Bi2Ga4O9 (Pbam) | r²SCAN | V/N 13 Å^3/atom; vs experimental value: volume 12.65 Å³/atom (293 K, diffraction)
Cs2CuAuO2 (Fmmm, No. 69) | HSE | theoretical bandgap 2.5 eV
V2O5 (C2/m, No. 12) | r2SCAN+rVV10 | G 27 GPa | modulus of elasticity 70 GPa
Ca6Y7Sb3O24 (P-1, No. 2) | HSE | theoretical bandgap 5.2 eV
Cs2NiSbAs (P2_1/m, No. 11) | HSE | theoretical bandgap 1.5 eV
Cs2MoBr2Cl4 (I4/mmm, No. 139) | r2SCAN+U+rVV10 | crystal density 3.93 g cm⁻³ | signed distance to the hull of all other phases (positive above) 0 meV atom⁻¹
O'3-NaNiO2, transition: Néel | PBE force theorem | Curie–Weiss temperature from the magnetic force theorem 35 K; vs experimental value: Curie-Weiss temperature 36 K (from the magnetic susceptibility, on a powder)
SiP2H2 (Fdd2, No. 43) | r²SCAN | net spin moment 0.0 Bohr magnetons per atom
Co2UO6 (P-31m, No. 162) | HSE | theoretical bandgap 2.6 eV
Eu2BN2Cl (R-3m, No. 166) | r²SCAN | crystal density 5.31 g cm⁻³ | signed distance to the hull of all other phases (positive above) -31 meV atom⁻¹ | cohesive energy Ec 5.26 eV per atom | N(EF) 0.04 per eV per atom
Eu3Ga2 (C2/c, No. 15) | r²SCAN | crystal density 6.93 g cm⁻³ | signed distance to the hull of all other phases (positive above) -19 meV atom⁻¹ | cohesive energy Ec 2.91 eV per atom | N(EF) 0.87 per eV per atom
NpPd2Si2 (I4/mmm, No. 139) | r²SCAN | V/N 17 Å^3/atom
Na2TiO3 (Cc, No. 9) | r²SCAN | theoretical bandgap 4.6 eV
HfNbV4 (R-3m, No. 166) | GGA-PBE | crystal density 8.35 g cm⁻³ | signed distance to the hull of all other phases (positive above) 20 meV atom⁻¹ | cohesive energy Ec 5.83 eV per atom | N(EF) 2.18 per eV per atom
SrAl2ThO6 (I4/mmm) | GGA-PBEsol | formation energy from the elements -3.3 eV per atom
TlGa2ClF6 (Pc, No. 7) | r²SCAN | formation energy from the elements -2.5 eV per atom